DFT results

When Tl2Ag2TeS (P21/m) is calculated with hybrid DFT (HSE06), the calculated smallest direct band-gap energy E_g,dir is 1.23 eV.
We ran r2SCANh on Ba2HgMoO6 (I4/m) and found that its calculated smallest direct band-gap energy E_g,dir is 3.23 eV, its calculated band gap in the presence of spin-orbit coupling is 2.73 eV, its theoretical density is 7.46 g/cm3 and its energy relative to the most stable decomposition products is 82 meV atom⁻¹.
We ran hybrid DFT (HSE06) on TlAlO2 (R32) and found that its calculated smallest direct band-gap energy E_g,dir is 3.70 eV.
When PbC2N2H7I2Br (P1) is calculated with hybrid DFT (HSE06), the calculated smallest direct band-gap energy E_g,dir is 2.44 eV.
When 2H-WTe2 is calculated with r2SCAN+rVV10, the calculated smallest direct band-gap energy E_g,dir is 1.08 eV.
When Cu3Cd6In3Sn2S14 (P1) is calculated with hybrid DFT (HSE06), the calculated smallest direct band-gap energy E_g,dir is 1.64 eV.
When Mg3TiSn2N6 (Pmc2_1) is calculated with hybrid DFT (HSE06), the calculated smallest direct band-gap energy E_g,dir is 2.95 eV.
When Zn6Ge5SiAs12 (I-4) is calculated with hybrid DFT (HSE06), the calculated smallest direct band-gap energy E_g,dir is 0.96 eV.
We ran r2SCAN+rVV10 on TeSe2 (C2/m) and found that its calculated smallest direct band-gap energy E_g,dir is 0.80 eV.
We ran hybrid DFT (HSE06) on BSb (P6_3mc) and found that its calculated smallest direct band-gap energy E_g,dir is 1.97 eV.
We ran HSE06+D3 on MoTe2 (P63/mmc) and found that its calculated smallest direct band-gap energy E_g,dir is 1.34 eV, its theoretical density is 8.48 g/cm3 and its energy relative to the most stable decomposition products is -120 meV atom⁻¹. Experimentally, it has a smallest direct gap of 1.03 eV (room-temperature photoluminescence) and a density of 7.7 g/cm³ (hexagonal, 298 K).
When ZrSnSi2Se6 (Pc) is calculated with hybrid DFT (HSE06), the calculated smallest direct band-gap energy E_g,dir is 1.78 eV.
When zinc-blende ScP is calculated with HSE06+D3, the calculated smallest direct band-gap energy E_g,dir is 2.38 eV, the theoretical density is 2.53 g/cm3 and the energy relative to the most stable decomposition products is 708 meV atom⁻¹. In the lab, ScP (Fm-3m) shows a band gap of 1.1 eV (p to d gap). In the lab, ScP (NaCl type, Fm-3m) shows a density of 3.365 g/cm³ (powder, x-ray density).
We ran hybrid DFT (HSE06) on YScO3 (Ibca) and found that its calculated smallest direct band-gap energy E_g,dir is 5.64 eV.
When BaCaMgTe3 (Pnma) is calculated with DFT (r2SCAN), the calculated smallest direct band-gap energy E_g,dir is 1.96 eV.
When SrAl2GeO6 (R-3) is calculated with hybrid DFT (HSE06), the calculated smallest direct band-gap energy E_g,dir is 6.30 eV.
We ran hybrid DFT (HSE06) on ZnSb2 (P4_12_12) and found that its calculated smallest direct band-gap energy E_g,dir is 1.42 eV.
We ran hybrid DFT (HSE06) on LaSiAsP2 (Pna2_1) and found that its calculated smallest direct band-gap energy E_g,dir is 0.85 eV.
We ran r2SCAN+U on LiTiMoO4 (P4_122) and found that its calculated smallest direct band-gap energy E_g,dir is 2.33 eV and its calculated band gap in the presence of spin-orbit coupling is 2.32 eV.
When YCo4Sn3Sb9 (Cm) is calculated with r2SCAN+rVV10, the calculated smallest direct band-gap energy E_g,dir is 0.25 eV.
We ran hybrid DFT (HSE06) on Sc2Si2O7 (P21/c) and found that its calculated smallest direct band-gap energy E_g,dir is 6.89 eV.
We ran DFT (PBEsol) on Tm3O4F (R-3m) (remark: 4f levels left out) and found that its calculated smallest direct band-gap energy E_g,dir is 4.64 eV.
We ran DFT (r2SCAN) on Ba3Y2O6 (I4/mmm) and found that its calculated smallest direct band-gap energy E_g,dir is 3.00 eV.
When ZrI2 (P63/mmc) is calculated with r2SCAN+rVV10, the calculated smallest direct band-gap energy E_g,dir is 1.26 eV and the calculated band gap in the presence of spin-orbit coupling is 0.55 eV. Experiment gives ZrI2 (α (β-MoTe2 type), P21/m) a band gap of 0.1 eV (approximate, electrical).
When Si4BC4P (R3m) is calculated with hybrid DFT (HSE06), the calculated smallest direct band-gap energy E_g,dir is 3.24 eV.
When ordered Sr0.25Ca0.75O (Pm-3m) is calculated with hybrid DFT (HSE06), the calculated smallest direct band-gap energy E_g,dir is 5.02 eV.
We ran HSEsol on Mg3Te2Se2 (P2_1/c) and found that its calculated smallest direct band-gap energy E_g,dir is 2.49 eV, its calculated band gap in the presence of spin-orbit coupling is 2.14 eV, its theoretical density is 4.20 g/cm3 and its energy relative to the most stable decomposition products is 77 meV atom⁻¹.
We ran hybrid DFT (HSE06) on Y2CS (R-3m) and found that its calculated smallest direct band-gap energy E_g,dir is 0.74 eV.
When BaAs (P-62m) is calculated with hybrid DFT (HSE06), the calculated smallest direct band-gap energy E_g,dir is 1.10 eV.
When Na9RhSi6O18 (R3c) is calculated with hybrid DFT (HSE06), the calculated smallest direct band-gap energy E_g,dir is 4.47 eV and the calculated band gap in the presence of spin-orbit coupling is 4.36 eV.
When TlBaAlTa2Si2O12 (P2_12_12_1) is calculated with hybrid DFT (HSE06), the calculated smallest direct band-gap energy E_g,dir is 5.49 eV and the calculated band gap in the presence of spin-orbit coupling is 5.33 eV.
When Gd3PS3 (Pm-3m) is calculated with hybrid DFT (HSE06), the calculated smallest direct band-gap energy E_g,dir is 1.08 eV.